We ran PBE on tetragonal Al8Mn4Ca in I4/mmm, tetragonal and found that its heat of formation is -0.27 eV atom⁻¹.
When hexagonal SnInCdAu2 in P-6m2, hexagonal is calculated with SCAN (remark: doubtful: it includes the strain energy of another functional's geometry), the heat of formation is -0.28 eV atom⁻¹.
We ran PET-OMat-S (machine-learned potential) on cubic Cd3Na2Se4 in P-43m, cubic and found that its heat of formation is -0.73 eV atom⁻¹.
When tetragonal Zn2ReLa in P4/mmm, tetragonal is calculated with RPBE (remark: doubtful: it includes the strain energy of another functional's geometry), the heat of formation is 0.27 eV atom⁻¹.
When monoclinic ordered CdS0.5Se0.5 in Pm, monoclinic is calculated with SCAN (remark: doubtful: it includes the strain energy of another functional's geometry), the heat of formation is -0.73 eV atom⁻¹.
When NaLiSe2 in P63/mmc is calculated with PBEsol, the heat of formation is -0.81 eV atom⁻¹.
When Y3AlN4 in C2/m is calculated with WC (remark: doubtful: it includes the strain energy of another functional's geometry), the heat of formation is -1.80 eV atom⁻¹.
We ran r2SCAN on trigonal ZrSiC2 in P3m1, trigonal (remark: doubtful: it includes the strain energy of another functional's geometry) and found that its heat of formation is -0.17 eV atom⁻¹.
When Al2GaP2As in P3m1 is calculated with r2SCAN (remark: doubtful: it includes the strain energy of another functional's geometry), the heat of formation is -0.64 eV atom⁻¹.
We ran PBEsol on InAg3 in Fm-3m and found that its heat of formation is -0.05 eV atom⁻¹.
We ran r2SCAN on Ba3Ti2SnO9 in Pmm2 (remark: doubtful: it includes the strain energy of another functional's geometry) and found that its heat of formation is -3.10 eV atom⁻¹.
When MoW in P4/mmm is calculated with PET-OMat-S (machine-learned potential), the heat of formation is 0.36 eV atom⁻¹.
When trigonal PdKS6I in P312, trigonal is calculated with PBEsol, the heat of formation is 0.12 eV atom⁻¹.
When tetragonal GaBP2 in P-4m2, tetragonal is calculated with PBE, the heat of formation is -0.19 eV atom⁻¹.
When orthorhombic TaZr2TiSi4 in Pmm2, orthorhombic is calculated with vdW-DF-cx (remark: doubtful: it includes the strain energy of another functional's geometry), the heat of formation is -0.50 eV atom⁻¹.
We ran BLYP on monoclinic NiTi7Si8 in Pm, monoclinic (remark: doubtful: it includes the strain energy of another functional's geometry) and found that its heat of formation is -0.39 eV atom⁻¹.
When monoclinic Ni6PtIrSi8 in Pm, monoclinic is calculated with LDA (remark: doubtful: it includes the strain energy of another functional's geometry), the heat of formation is -0.63 eV atom⁻¹.
When cubic PbTiO3 in Pm-3m (started as Pmmm) is calculated with PBE, the heat of formation is -2.31 eV atom⁻¹. Measurements on PbTiO3 (P4mm) find a formation enthalpy of -1191 kJ/mol, or -2.468 eV/atom (single crystal, 298 K, Knudsen effusion mass spectrometry with DSC heat capacities).
When monoclinic Al8C3Si3 in C2/m, monoclinic is calculated with PBEsol, the heat of formation is 0.20 eV atom⁻¹.
When hexagonal Ta5N6 in P6_3/mcm, hexagonal is calculated with SevenNet-0 (machine-learned potential), the heat of formation is -1.18 eV atom⁻¹.
When Cd4TeSeS2 in Cm is calculated with SevenNet-l3i5 (machine-learned potential), the heat of formation is -0.57 eV atom⁻¹.
When tetragonal ZrHfPb2O6 in P4/mmm, tetragonal is calculated with r2SCAN (remark: doubtful: it includes the strain energy of another functional's geometry), the heat of formation is -2.79 eV atom⁻¹.
We ran LDA on rhombohedral AlGa2InS6 in R3, rhombohedral and found that its heat of formation is -0.79 eV atom⁻¹.
When rhombohedral AgYOSe in R3m, rhombohedral is calculated with PBE (remark: doubtful: it includes the strain energy of another functional's geometry), the heat of formation is -1.61 eV atom⁻¹.